{"formula": "ClTl", "sg": "Pm-3m, No. 221", "xc": "PBE0", "C33 [GPa]": 42.6, "C44 [GPa]": 6.4, "C66 [GPa]": 6.4, "observed": "C44 = 7.6 GPa (single crystal)"}
{"formula": "layered LiCoO2", "sg": "R-3m", "xc": "HSEsol", "C33 [GPa]": 257, "C44 [GPa]": 69.4, "C66 [GPa]": 162}
{"formula": "cubic Sc2O3", "sg": "Ia-3", "xc": "DFT (LDA)", "C33 [GPa]": 298, "C44 [GPa]": 94.5, "C66 [GPa]": 94.5}
{"formula": "NbSe3", "sg": "P21/m", "xc": "HSEsol", "remark": "perhaps far from converged in the k-mesh", "C33 [GPa]": 91.0, "C44 [GPa]": 36.6, "C66 [GPa]": 14.0}
{"formula": "CaIrO3", "sg": "Cmcm", "xc": "DFT-r2SCAN", "C33 [GPa]": 363, "C44 [GPa]": 67.7, "C66 [GPa]": 80.2}
{"formula": "NaCrSi2O6", "sg": "C2/c", "xc": "vdW-DF2", "C33 [GPa]": 272, "C44 [GPa]": 67.8, "C66 [GPa]": 89.2}
{"formula": "C49 Si2Zr", "xc": "DFT-r2SCAN", "C33 [GPa]": 297, "C44 [GPa]": 110, "C66 [GPa]": 114}
{"formula": "cubic BH4Rb", "sg": "F-43m, No. 216", "xc": "LAK", "C33 [GPa]": 42.3, "C44 [GPa]": 5.9, "C66 [GPa]": 5.9}
{"formula": "Bi2Ge3O9", "sg": "P63/m, No. 176", "xc": "DFT-r2SCAN", "C33 [GPa]": 74.1, "C44 [GPa]": 29.5, "C66 [GPa]": 46.8}
{"formula": "sursassite (Al3H3Mn2O14Si3)", "xc": "rev-vdW-DF2", "C33 [GPa]": 269, "C44 [GPa]": 58.8, "C66 [GPa]": 86.3}
{"formula": "CSnTi2 MAX phase", "xc": "r2SCAN+rVV10", "C33 [GPa]": 288, "C44 [GPa]": 106, "C66 [GPa]": 99.3}
{"formula": "B3 BeTe", "xc": "RPBE", "C33 [GPa]": 91.8, "C44 [GPa]": 47.5, "C66 [GPa]": 47.5}
{"formula": "CdSb", "sg": "Pbca, No. 61", "xc": "PBE+D3", "C33 [GPa]": 71.5, "C44 [GPa]": 11.5, "C66 [GPa]": 19.8}
{"formula": "B1 CeS", "xc": "r2SCAN+D3", "C33 [GPa]": 208, "C44 [GPa]": 26.7, "C66 [GPa]": 26.7}
{"formula": "Ce7Ni3", "sg": "P63mc", "xc": "BLYP", "C33 [GPa]": 59.1, "C44 [GPa]": 16.2, "C66 [GPa]": 15.6}
{"formula": "rock-salt CaSe", "sg": "Fm-3m", "xc": "PBE+D3", "C33 [GPa]": 124, "C44 [GPa]": 27.3, "C66 [GPa]": 27.3}
{"formula": "Er", "sg": "P63/mmc, No. 194", "xc": "B3LYP", "remark": "perhaps far from converged in the k-mesh", "C33 [GPa]": 72.2, "C44 [GPa]": 26.1, "C66 [GPa]": 29.0, "observed": "C33 = 84.7 GPa (hexagonal, single crystal, 298 K), C44 = 28.1 GPa (hcp, single crystal, 298 K)"}
{"formula": "barite (BaO4S)", "xc": "vdW-DF2", "C33 [GPa]": 103, "C44 [GPa]": 5.8, "C66 [GPa]": 22.5}
{"formula": "fluorapatite (Ca5FO12P3)", "xc": "BEEF-vdW", "C33 [GPa]": 159, "C44 [GPa]": 34.9, "C66 [GPa]": 45.2, "observed": "C33 = 177 GPa (fluorapatite, 298 K), C44 = 44.3 GPa (fluorapatite, 298 K), C66 = 50.87 GPa (fluorapatite, single crystal, 298 K, natural Durango crystal, adiabatic, ultrasonic pulse superposition)"}
{"formula": "zinc-blende AlAs", "sg": "F-43m", "xc": "DFT-HSE06", "C33 [GPa]": 116, "C44 [GPa]": 57.5, "C66 [GPa]": 57.5, "observed": "C44 = 57.2 GPa (zinc blende, 300 K)"}
{"formula": "Ta2AlC MAX phase", "sg": "P63/mmc", "xc": "optB88-vdW", "C33 [GPa]": 323, "C44 [GPa]": 150, "C66 [GPa]": 109}
{"formula": "LiCaAlF6", "sg": "P-31c", "xc": "optB88-vdW", "C33 [GPa]": 108, "C44 [GPa]": 52.5, "C66 [GPa]": 39.0}
{"formula": "orthorhombic BeN2Si", "xc": "DFT (LDA)", "C33 [GPa]": 539, "C44 [GPa]": 160, "C66 [GPa]": 188}
{"formula": "hexagonal GaS", "xc": "vdW-DF-cx", "C33 [GPa]": 32.0, "C44 [GPa]": 10.1, "C66 [GPa]": 41.8, "observed": "C33 = 36 GPa, C44 = 9.96 GPa, C66 = 44.3 GPa (Brillouin scattering by Polian et al.)"}